Computed values

formula & symmetry & system & measured & method & remark & volume [Å³ per atom] \\
\hline
monoclinic W₂ZrS₅Se & #8 & at 4.5 GPa & - & GFN1-xTB (tight binding) & - & 17.5 \\
rhombohedral AlTi₂C & #166 & -0.5% biaxial strain in the (11-20) plane & - & r2SCAN meta-GGA & - & 13.8 \\
Ti3CN2 & Immm & - & - & r2SCAN meta-GGA & - & 9.7 \\
zinc blende MgTe & - & - & MgTe (P63mc): volume = 32.42 Å³/atom (diffraction) & AFQMC & - & 33.4 \\
monoclinic In₄ScLuS₈ & #12 & -1% biaxial strain in the (010) plane & - & PET-OMAD-S (machine-learned potential) & - & 23.4 \\
tetragonal ordered AlP₀.₈Sb₀.₂ & #82 & - & - & DFT (PBEsol) & - & 21.9 \\
tetragonal ordered Mg₀.₆Zn₀.₄Se & #119 & - & - & r2SCAN meta-GGA & - & 24.8 \\
MgIr3 & Imm2 & - & - & PET-OMat-S (machine-learned potential) & - & 14.7 \\
baddeleyite-type HfO₂ & - & -2% biaxial strain in the (010) plane & unstrained HfO2 (P21/c): volume = 11.53 Å³/atom (diffraction) & PET-OMat-S (machine-learned potential) & - & 11.4 \\
WSSe & R3m & - & - & DFT-LDA & - & 18.1 \\
Al4PN2Sb & P-4m2 & - & - & PBEsol+D3(BJ) & - & 15.7 \\
Ta & Im-3m & +1.2% uniaxial strain along [111] & unstrained Ta (Im-3m): volume = 18.06 Å³/atom (diffraction) & DFT (PBEsol) & - & 17.7 \\
B2 RuAl & Pm-3m & -4.5% uniaxial strain along [111] & unstrained RuAl (Pm-3m): volume = 13.39 Å³/atom (diffraction) & r2SCAN-L & - & 13.1 \\
hexagonal CuNiSr₂Sb₂ & #187 & -1.2% biaxial strain in the (0001) plane & - & HSE06 hybrid DFT & - & 25.4 \\
monoclinic ZnCd₅SeS₃Te₂ & #8 & -3% biaxial strain in the (010) plane & - & r2SCAN meta-GGA & - & 27.2 \\
orthorhombic AlGa₃PAs₃ & #25 & +0.75% uniaxial strain along [010] & - & r2SCAN meta-GGA & - & 22.2 \\
trigonal Sn₂Ge₉C & #156 & - & - & GFN1-xTB (tight binding) & - & 23.6 \\
trigonal Y₃SbTe₂ & #164 & - & - & PET-OMat-S (machine-learned potential) & - & 29.6 \\
TiZrGe2As2 & P4mm & - & - & OFR2 & - & 17.5 \\
orthorhombic W₃RuCN₃ & #38 & - & - & MACE-MPA-0 (machine-learned potential) & - & 9.9 \\
cubic Ir₃Cr & #221 & - & - & MACE-MPA-0 (machine-learned potential) & - & 14.0 \\
TiTaMnNi & F-43m & - & - & HSE06 hybrid DFT & doubtful: a missing or small moment may come from starting with too little spin, or none & 13.6 \\
orthorhombic Ga₂SSe₂ & #44 & +1% biaxial strain in the (001) plane & - & DFT (PBEsol) & - & 23.7 \\
tetragonal AlAgZr₂ & #139 & - & - & DFT (PBEsol) & - & 18.9 \\
monoclinic Mo₂WSTe₃Se₂ & #8 & +3% biaxial strain in the (001) plane & - & BEEF-vdW & - & 25.8 \\
trigonal NbVP₂ & #164 & - & - & r2SCAN meta-GGA & - & 14.7 \\
tetragonal CuAuV₂ & #123 & - & - & r2SCAN meta-GGA & - & 13.8 \\
triclinic GaInAg₂SSe₃ & #1 & - & - & DFT-LDA & - & 24.3 \\
orthorhombic Ca₄NSbTe & #63 & - & - & r2SCAN+rVV10 & - & 25.7 \\
tetragonal CuRu & #129 & - & - & r2SCAN meta-GGA & - & 12.7 \\
orthorhombic Ti₂CaO₅ & #59 & - & - & WC & - & 12.6 \\
Sr2Zn2OSe2F2 & I4/mmm & - & - & r2SCAN+D4 & - & 17.2 \\